Computed values

Within r2SCAN+D3(BJ), a two-dimensional (2D) nanosheet of InGa₅TeSe₅ in Cm, #8 (2 layers) is found to have a cleavage energy of 0.27 J/m2. CaPt₄Au₈ in C2/m, #12 was studied in r2SCAN, where its density of states within about 0.4 eV of the Fermi level equals 0.434 states/eV per atom. A substitutional titanium impurity at the bismuth site (Ti_Bi) (site 2 of 3) in Bi₂S₃ (bismuth sulphide) in P1̄, #2 (1 in 12) was studied in PBEsol+SOC (remark: doubtful), where its net spin moment of the cell equals 0.450 μB, its largest spin moment on one atom equals 0.366 μB and its largest orbital moment on one atom, in size equals 0.045 μB. Within r2SCAN+D3(BJ), As substituting for Te (next to 3 Cd and 1 Mg) in Mg3Cd3S4Te2 in P3m1 (1 in 8) (remark: doubtful: the moment doesn't fit the electron count, so bands are partly filled on this k-mesh) is found to have a theoretical widest gap near the Fermi level of 0.355 eV and a theoretical gap between filled and empty levels of 0.000 eV. Within PBEsol, Ti5RhSb2 in I4/mcm is found to have a formation energy of -0.57 eV/atom. In experiments on WSe2 (monolayer, P63/mmc), the hole mass is 0.45 m_e (monolayer, temperature dependence of Shubnikov-de Haas oscillation amplitude). Within r2SCAN+D3(BJ), 2H-WSe2 in P63/mmc is found to have a hole mass (harmonic mean over directions) of 0.811 m_e. Within PBEsol, a substitutional lead impurity at the magnesium site (Pb_Mg) in SrMg₂InGe in I4mm, #107 (1 in 10) is found to have a density of states within about 0.4 eV of the Fermi level of 0.377 states/eV per atom. Ca3Ga4Si2 in C2/m was studied in r2SCAN+D3(BJ)-ATM, where its volume equals 21.6 Å³/atom. Within r2SCAN, SrAuZn₃ in I4mm, #107 is found to have a formation energy of -0.41 eV/atom. Within HSE06, K₂In₂AsP in P1̄, #2 is found to have a volume of 30.3 Å³/atom. In4P3As in I212121 was studied in GAM, where its theoretical widest gap near the Fermi level equals 0.755 eV and its theoretical gap between filled and empty levels equals 0.755 eV. Within HSE06, a neutral germanium interstitial (Geᵢ) in SnGe₁₁ in C222, #21 (24-atom cell) is found to have a density of states within about 0.4 eV of the Fermi level of 0.255 states/eV per atom.